Calculations on Tm2Zr5Nb (Amm2) with r2SCAN, at 300 K with vibrations yield a volume at 300 K with vibrations by r2SCAN of 24.12 Å³ per atom.

With r2SCAN, at 300 K with vibrations, we obtain for La3Tm (Pm-3m) a volume at 300 K with vibrations by r2SCAN of 35.57 Å³ per atom.

With r2SCAN, at 300 K with vibrations, we obtain for MgNi (Pm-3m) a volume at 300 K with vibrations by r2SCAN of 13.94 Å³ per atom.

With r2SCAN, at 300 K with vibrations, we obtain for Fe4CoGa2 (R-3m) a volume at 300 K with vibrations by r2SCAN of 12.31 Å³ per atom.

With r2SCAN, at 300 K with vibrations, we obtain for Y2Ir3Al (R-3m) a volume at 300 K with vibrations by r2SCAN of 17.98 Å³ per atom.

Calculations on ordered In0.2Al0.8N (P2_1) with r2SCAN+rVV10, at 300 K with vibrations yield a volume at 300 K with vibrations by r2SCAN of 11.33 Å³ per atom.

Calculations on CdAl2O4 (R-3) with r2SCAN, at 300 K with vibrations yield a volume at 300 K with vibrations by r2SCAN of 13.45 Å³ per atom.

With r2SCAN, at 300 K with vibrations, we obtain for HfCu3 (Pmmn) a volume at 300 K with vibrations by r2SCAN of 14.04 Å³ per atom.

With r2SCAN, at 300 K with vibrations, we obtain for ordered Ba0.5Sr0.5F2 (I4_1/amd) a volume at 300 K with vibrations by r2SCAN of 18.31 Å³ per atom.

Measurements on LaC2 (I4/mmm) find a volume of 16.95 Å³/atom (diffraction). Calculations on LaC2 (Immm) with r2SCAN, at 300 K with vibrations yield a volume at 300 K with vibrations by r2SCAN of 16.58 Å³ per atom.

With r2SCAN+rVV10, at 300 K with vibrations, we obtain for CdAl30SiSb32 (P-42m) a volume at 300 K with vibrations by r2SCAN of 29.45 Å³ per atom.

With r2SCAN, at 300 K with vibrations, we obtain for Be6Ge2SiO12 (P-1) a volume at 300 K with vibrations by r2SCAN of 9.33 Å³ per atom.

Calculations on ScAlTeO6 (P312) with r2SCAN, at 300 K with vibrations yield a volume at 300 K with vibrations by r2SCAN of 10.93 Å³ per atom.

Calculations on Sc6RhN4 (I4/mmm) with r2SCAN, at 300 K with vibrations yield a volume at 300 K with vibrations by r2SCAN of 13.55 Å³ per atom.

Measurements on AlWO4 (C2/m) find a volume of 9.78 Å³/atom (diffraction). Calculations on AlWO4 (C2/m) with r2SCAN, at 300 K with vibrations yield a volume at 300 K with vibrations by r2SCAN of 9.98 Å³ per atom.

Measurements on CdS (F-43m) find a volume of 24.81 Å³/atom (diffraction). Calculations on cubic CdS (F-43m) with r2SCAN, at 300 K with vibrations yield a volume at 300 K with vibrations by r2SCAN of 25.51 Å³ per atom.

Calculations on NbRhGe (F-43m) with r2SCAN+rVV10, at 300 K with vibrations yield a volume at 300 K with vibrations by r2SCAN of 17.44 Å³ per atom.

Calculations on MnGeO4 (P2/c) with r2SCAN, at 300 K with vibrations yield a volume at 300 K with vibrations by r2SCAN of 9.21 Å³ per atom.

Calculations on LiVRuSi (F-43m) with r2SCAN, at 300 K with vibrations yield a volume at 300 K with vibrations by r2SCAN of 12.45 Å³ per atom.

Measurements on CdTe (F-43m) find a volume of 34.01 Å³/atom (diffraction). Calculations on cubic CdTe with r2SCAN+rVV10, at 300 K with vibrations yield a volume at 300 K with vibrations by r2SCAN of 34.81 Å³ per atom.

With r2SCAN, at 300 K with vibrations, we obtain for HfNb3O6 (R-3) a volume at 300 K with vibrations by r2SCAN of 14.05 Å³ per atom.

With r2SCAN, at 300 K with vibrations, we obtain for ZrSn2O6 (Cmmm) a volume at 300 K with vibrations by r2SCAN of 12.45 Å³ per atom.

With r2SCAN, at 300 K with vibrations, we obtain for La6IrO12 (R-3) a volume at 300 K with vibrations by r2SCAN of 16.19 Å³ per atom.

Calculations on MnAg4 (I4/m) with r2SCAN, at 300 K with vibrations yield a volume at 300 K with vibrations by r2SCAN of 17.24 Å³ per atom.

When ZnO (P63mc) is measured, the volume is 11.90 Å³/atom (293 K, diffraction). Calculations on ZnO (P42/mnm) with r2SCAN, at 300 K with vibrations yield a volume at 300 K with vibrations by r2SCAN of 12.44 Å³ per atom.

Calculations on Ca3MgPd2Ag (Cmcm) with r2SCAN, at 300 K with vibrations yield a volume at 300 K with vibrations by r2SCAN of 24.34 Å³ per atom.

With r2SCAN, at 300 K with vibrations, we obtain for Y4Co3Ga16 (P4/mmm) a volume at 300 K with vibrations by r2SCAN of 17.34 Å³ per atom.

Calculations on CaRu2O6 (P-31m) with r2SCAN, at 300 K with vibrations yield a volume at 300 K with vibrations by r2SCAN of 12.77 Å³ per atom.

Experiment gives TbB3O6 (C2/c) a volume of 9.72 Å³/atom (293 K, diffraction). With r2SCAN, at 300 K with vibrations, we obtain for TbB3O6 (Pbcn) a volume at 300 K with vibrations by r2SCAN of 9.88 Å³ per atom.

Experiment gives YVO4 (I41/amd) a volume of 13.28 Å³/atom (diffraction). Calculations on wakefieldite (YVO4) with r2SCAN, at 300 K with vibrations yield a volume at 300 K with vibrations by r2SCAN of 13.40 Å³ per atom.

With r2SCAN, at 300 K with vibrations, we obtain for ScAl3O6 (C2/m) a volume at 300 K with vibrations by r2SCAN of 14.84 Å³ per atom.

Calculations on ordered Mg0.5Hg0.5O (R-3m) with r2SCAN, at 300 K with vibrations yield a volume at 300 K with vibrations by r2SCAN of 13.52 Å³ per atom.